Simulation summary

Within PBEsol, Zr2FeZn3 (R-3m, rhombohedral) is found to have a density of 7.794 g/cm³, a mean distance to the nearest neighbour of 2.672 Å, a lattice constant a of 5.069 Å, a lattice constant c of 12.48 Å and a mean distance from the Fe site to its 6 nearest neighbours of 2.543 Å.
ZnO (zinc monoxide) (R3m, rhombohedral) (+3% uniaxial strain along [0001]) was studied in PBEsol, where its lowest optical phonon at the zone centre (negative if imaginary) equals 77.16 cm⁻¹.
Si3C2 (Cm, monoclinic) (+1.6% biaxial strain in the (001) plane) was studied in r2SCAN, where its density of states within about 0.2 eV of the Fermi level equals 0.140 states/eV per atom, its energy relative to the unstrained cell equals 5.351 meV/atom and its mean in-plane stress, positive in tension equals 4.410 GPa.
Within HSE06, AuSn2Sb (R-3m) (+3% biaxial strain in the (0001) plane, other dimensions held) is found to have a calculated band gap of 0.0 eV.
Within LDA, TaZr3C2N2 (P-6m2, hexagonal) (on the lattice of TaNb3C2N2) is found to have a density of states within about 0.2 eV of the Fermi level of 0.344 states/eV per atom.
Fe3Si (triiron silicide) (Fm-3m, cubic) (-1.2% uniaxial strain along [110]) was studied in PBEsol, where its calculated band gap equals 0.0 eV. Experimentally, unstrained Fe3Si (Fm-3m) has a band gap of 0 eV (metallic, no gap).
Within HSEsol+SOC, YPd3P (I4mm, tetragonal) is found to have a density of states within about 0.2 eV of the Fermi level of 0.449 states/eV per atom.
Within LAK, ZrRuC (P-62m, hexagonal) is found to have a calculated band gap of 0.0 eV.
Ag2O3 (silver sesquioxide) (Fdd2, orthorhombic) (-3% biaxial strain in the (100) plane, other dimensions held) was studied in r²SCAN0, where its calculated smallest direct gap equals 3.163 eV, its energy relative to the unstrained cell equals 19.09 meV/atom and its mean in-plane stress, positive in tension equals -8.897 GPa.
YTiS (P4/nmm, tetragonal) was studied in r2SCAN (remark: without LO-TO splitting), where its top optical phonon equals 315 cm⁻¹.
Within r2SCAN, YNbSe4 (C2/c, monoclinic) (-2% biaxial strain in the (010) plane) is found to have a lowest optical phonon at the zone centre (negative if imaginary) of 53.10 cm⁻¹.
rock-salt YN (Fm-3m) (+1% biaxial strain in the (001) plane) was studied in PET-OMAD-S (machine-learned potential), where its volume equals 15 Å³ per atom. Measurements on unstrained YN (Fm-3m) find a volume of 14.50 Å³/atom (diffraction).
K2AgSbO4 (I-4, tetragonal) (-2% biaxial strain in the (001) plane) was studied in PBEsol (remark: doubtful), where its mean electronic relative permittivity equals 3.910 and its long-wavelength refractive index (mean over directions) equals 1.977.
CdHgTe2 (P3m1, trigonal) was studied in PBEsol, where its energy of formation equals -0.3 eV per atom.
MnC2 (P6/mmm, hexagonal) (on the lattice of MnB2) was studied in HSE06, where its net moment equals 0.0 μB per atom.
Within MS2, LiO8 (C2, monoclinic) (-2.4% biaxial strain in the (001) plane) is found to have a density of states within about 0.2 eV of the Fermi level of 0.248 states/eV per atom.
Ga3PO7 (R3m, rhombohedral) was studied in SevenNet-0 (machine-learned potential), where its energy of formation equals -2.0 eV per atom.
cubic strontium titanium trioxide (Pm-3m, cubic) (+3.38% shear strain between [110] and [001]) was studied in PBEsol+U, where its calculated band gap equals 2.2 eV. Measurements on unstrained SrTiO3 (Pm-3m) find a band gap of 3.2 eV (298 K).
Within HSE06, TiMoSe4 (P-6m2, hexagonal) (remark: doubtful: it includes the strain energy of another functional's geometry) is found to have an energy of formation of -0.9 eV per atom.
Within r²SCAN+D3(BJ)-ATM, baddeleyite-type hafnium(IV) oxide is found to have a volume of 11 Å³ per atom. Experimentally, it has a volume of 11.53 Å³/atom (diffraction).
Mg2S3O (P21, monoclinic) was studied in PBEsol, where its mean electron mass equals 1.16 electron masses.
Ba2TaSnO6 (P4/mmm, tetragonal) (+1.5% uniaxial strain along [110], other dimensions held) was studied in HISS, where its calculated band gap equals 0.0 eV.
BaGe2 (barium digermanide) (P-3m1, trigonal) was studied in HSE06 (remark: without LO-TO splitting), where its top optical phonon equals 220 cm⁻¹.
Within PET-OMat-S (machine-learned potential), HfAg3S4 (P-43m, cubic) (remark: without LO-TO splitting) is found to have a top optical phonon of 363 cm⁻¹.